DFT results

Task: estimate the HISS result for ZrTiGe (P4/nmm).
Answer: cell volume per atom 18 Å³/atom

Q: What does r2SCAN give for Rb₂NaIrO₆ (Fm-3m)?
A: The cell volume per atom is 15 Å³/atom.

Q: What does PET-OMat-S (machine-learned potential) give for MgAl₂TiO₆ (R-3)?
A: The cell volume per atom is 11 Å³/atom.

Q: What does LDA give for KGaS3 (Cmc21)?
A: The cell volume per atom is 23 Å³/atom.

Q: What does r2SCAN give for Cs₄TlBr₅ (I4) (+1% (001) biaxial strain)?
A: The cell volume per atom is 47 Å³/atom.

Measurements on unstrained SiO2 (C2221) find a volume of 15.08 Å³/atom (diffraction).
Task: estimate the PBEsol result for orthorhombic tridymite (SiO₂) (C222₁) (-0.8% [100] uniaxial strain).
Answer: cell volume per atom 15 Å³/atom

Q: What does AM05 give for Ag₃AsSe₄ (P-43m)?
A: The cell volume per atom is 26 Å³/atom.

Task: estimate the WC result for ordered Ta₁.₅Nb₀.₅Mo (P4/mmm).
Answer: cell volume per atom 17 Å³/atom

Q: What does r2SCAN give for AuZn5 (P-62m) (at 5 GPa)?
A: The cell volume per atom is 14 Å³/atom.

Q: What does r2SCAN give for MgCdCu₄O₆ (Pmm2)?
A: The cell volume per atom is 11 Å³/atom.

Task: estimate the r2SCAN-L result for SrAg₂GaSn (Imm2).
Answer: cell volume per atom 24 Å³/atom

Task: estimate the r2SCAN+rVV10 result for ordered TiSe₁.₅Te₀.₅ (P-6m2).
Answer: cell volume per atom 24 Å³/atom

Q: What does HSE06 give for Cs₂InScS₄ (P-3m1)?
A: The cell volume per atom is 26 Å³/atom.

Q: What does TPSS give for V₂NSb (P6₃/mmc)?
A: The cell volume per atom is 13 Å³/atom.

Q: What does MS-PBEl give for ScPt2Ag (P4/mmm)?
A: The cell volume per atom is 17 Å³/atom.

Q: What does PBEsol give for SrSn₂ (I4₁/amd)?
A: The cell volume per atom is 32 Å³/atom.

Task: estimate the r2SCAN result for CsRb₄I₂Cl₃ (Immm).
Answer: cell volume per atom 43 Å³/atom

In the lab, unstrained BN (F-43m) shows a volume of 5.91 Å³/atom (diffraction).
Q: What does rev-vdW-DF2 give for r-BN (R3m) (+2% biaxial strain in the (0001) plane)?
A: The cell volume per atom is 9 Å³/atom.

Task: estimate the PBEsol result for Ti₂Pt₂Ni₂InAl (P-4m2) (+1% [001] uniaxial strain).
Answer: cell volume per atom 14 Å³/atom

Q: What does PBEsol give for Sc₂Au₂CuAg (I4/mmm)?
A: The cell volume per atom is 17 Å³/atom.

Task: estimate the r2SCAN result for Zn₃SeTe₂ (P6₃mc).
Answer: cell volume per atom 27 Å³/atom

Task: estimate the BEEF-vdW result for ordered In₀.₅Al₀.₅Bi (Pmmn).
Answer: cell volume per atom 29 Å³/atom

When Pb (Fm-3m) is measured, the volume is 30.33 Å³/atom (diffraction).
Task: estimate the BEEF-vdW result for Pb (Im-3m).
Answer: cell volume per atom 33 Å³/atom

Q: What does HSE06 give for Sc4AsSb2Bi (P2/m) (-1.2% biaxial strain in the (001) plane)?
A: The cell volume per atom is 24 Å³/atom.